{"formula": "orthorhombic RhPS", "sg": "Pmn2_1", "xc": "GGA-PBEsol", "volume [Å³ per atom]": 15.2}
{"formula": "hexagonal La", "sg": "P6_3/m", "xc": "GGA-PBEsol", "volume [Å³ per atom]": 34.5, "experiment": "La (Fm-3m): volume 37.30 Å³/atom (diffraction)"}